According to PET-OMat-S (machine-learned potential), Mn2CuAs2O8 [P-1] (remark: without LO-TO splitting) has a highest Γ-point phonon frequency of 818 cm-1. At the r²SCAN+D3(BJ) level, the (110) surface of BaGaTaO5 [C2/c] (10.7-Å-thick slab) (remark: doubtful: it includes the strain energy of another functional's geometry) shows a surface energy per unit area of 0.84 J m-2. At the HSE06 level, Zr2Co3Si4 [Cmce] shows a theoretical bandgap of 0.00 eV. At the r2SCAN level, KLaSiS4 [P2_1] shows a theoretical max. energy gap near E_F of 3.189 eV and a theoretical E_gap (HOMO-LUMO) of 3.189 eV. According to AM05, a N-for-O substitution (next to 2 Mg and 2 V) in MgV2O4 [Imma] (1 of 16 replaced) has an electronic DOS in a window of about ±0.4 eV centered on the Fermi energy of 0.466 states/eV per atom, a spin polarization ratio near the Fermi energy of 79.72 %, a M_tot per cell of 14.99 Bohr magnetons and a largest single-site spin moment (m_max) of 2.013 Bohr magnetons. At the r2SCAN level, Sn substituting for Al in LaNiAl [P21/c] (1 in 8) shows a lattice parameter a of 6.027 Å, a unit cell dimension b of 6.452 Å, a unit-cell parameter c of 8.202 Å, a mean distance between the dopant and its 3 nearest neighbours of 2.541 Å and a relative change in volume per atom of 1.310 %. At the PBEsol level, a Mo-for-Fe substitution (next to 4 Fe, 3 Ni and 5 Pt) in Fe5Pt4Ni4 [P-1] (1 of 10 replaced) (remark: doubtful) shows a substitution energy E_sub of -0.02 eV. At the HSE12 level, a two-dimensional (2D) nanosheet of BiSeBr [P6_3mc] (layer count 1) (remark: doubtful) shows an electron affinity of 4.75 eV. At the SG4 level, a P-for-Se substitution in Cu5Se2O [P2_1/m] (1 of 8 replaced) shows an electronic DOS in a window of about ±0.4 eV centered on the Fermi energy of 0.377 states/eV per atom. According to HSE06, Ag4Cu3Al [R3m] has a theoretical bandgap of 0.00 eV. At the MACE-MPA-0 (machine-learned potential) level, SrAgCuGe2 [I-4m2] shows a bulk modulus B_0 of 61 GPa. According to r²SCAN+D3(BJ), InSe3 [P1] has a lattice parameter a of 4.089 Å, a unit cell dimension b of 6.971 Å and a unit-cell parameter c of 8.969 Å. At the HSE06 level, Ni3Sn-type UPt3 shows a total magnetic moment per atom of 0.43 Bohr magnetons per atom. According to r2SCAN, Ge substituting for Al (site 3 of 4) in CdAl4As4S [R3m] (1 in 16) has a lattice parameter a of 4.038 Å, a unit-cell parameter c of 49.69 Å, a mean distance between the dopant and its 4 nearest neighbours of 2.523 Å and a relative change in volume per atom of 0.495 %. According to optPBE-vdW, MnFeNi2 [R3m] (remark: doubtful) has a total magnetic moment per atom of 0.09 Bohr magnetons per atom. According to PBEsol, a neutral vacancy on the Zn sublattice (site 1 of 3) in Sr5Zn6 [Cmmm] (cell size N_atoms = 33) has an electronic DOS in a window of about ±0.4 eV centered on the Fermi energy of 0.835 states/eV per atom. According to r2SCAN, a Ti-for-Cu substitution in wurtzite-stannite Cu2ZnGeS4 [Pmn2_1] (1 of 8 replaced) (remark: doubtful: the cells may differ in a second way, such as a distortion that only some of them made, so their differences needn't come from the stated change) has a unit cell dimension b of 6.671 Å, a mean distance between the dopant and its 4 nearest neighbours of 2.348 Å and a relative change in volume per atom of 2.974 %. At the PET-OMat-S+D3(BJ) (machine-learned potential) level, Zr2TiS3Se3 [Cm] (remark: without LO-TO splitting) shows a highest Γ-point phonon frequency of 333 cm-1. According to r2SCAN, Cu2In2SeS3 [C2] has an average bond length from Se to its 4 closest atoms of 2.526 Å and an average bond length from S to its 4 closest atoms of 2.401 Å. At the vdW-DF3-opt2 level, Sc4FeCoSi2Ge2 [Cm] shows an electronic DOS in a window of about ±0.4 eV centered on the Fermi energy of 0.664 states/eV per atom and an enthalpy of mixing ΔH_mix from the C2/m end members Sc2FeSiGe and Sc2CoSiGe of 0.135 meV atom⁻¹. According to r2SCAN, MnCoGe [Pnma] has a total magnetic moment per atom of 1.33 Bohr magnetons per atom. When it is measured, the saturation moment per atom is 1.287 μB (orthorhombic TiNiSi-type, literature measurement). According to r2SCAN, a two-dimensional (2D) nanosheet of H3OBr (remark: doubtful) has an ionisation energy of 8.03 eV. At the HSE06 level, the (100) surface of TiAgIn [C2/m] (14.3 Å film) shows a total magnetic moment per atom of 0.51 Bohr magnetons per atom. At the PBEsol level, HoOH [F-43m] shows an E_form of -2.23 eV/atom. At the PBEsol level, a neutral vacancy on the Al sublattice (site 2 of 3) in InAl3B2P6 [P1] (pure-element reservoirs, 24-atom supercell) (remark: doubtful: the cell, or its vacuum, may be too small for this result) shows a defect formation enthalpy ΔH_f of 2.62 eV. According to r2SCAN, WRhPt [I4mm] has an average volume per atom of 14.9 Å³ per atom. At the CAM-B3LYP level, a neutral vacancy on the Br sublattice (3-fold site) in Rb2PoBr6 [I4/m] (cell size N_atoms = 36) (remark: doubtful) shows a theoretical max. energy gap near E_F of 4.381 eV. According to r²SCAN+SOC, the (10-10) surface of Mo2C [P-31m] (4.5-Å-thick slab) (remark: doubtful: it includes the strain energy of another functional's geometry) has a surface energy per unit area of 3.17 J m-2. At the HSE06 level, the (10-10) surface of Rb2NaRhCl6 [P-3m1] (18.0-Å-thick slab) shows an electron affinity of 2.90 eV. According to PBEsol, Ir2Co2PbGeO12 [P31m] (remark: doubtful) has an average volume per atom of 10.5 Å³ per atom. According to r2SCAN, a neutral vacancy on the Ca sublattice in CaRu2P2 [I4/mmm] (cell size N_atoms = 25) has a mean radial displacement of the defect's first coordination shell (positive outward) of 0.002 Å and a largest displacement magnitude among host-lattice atoms of 0.037 Å. At the PBEsol level, the (100) surface of trirutile ZnTa2O6 (9.5-Å-thick slab) shows an ionisation energy of 7.72 eV.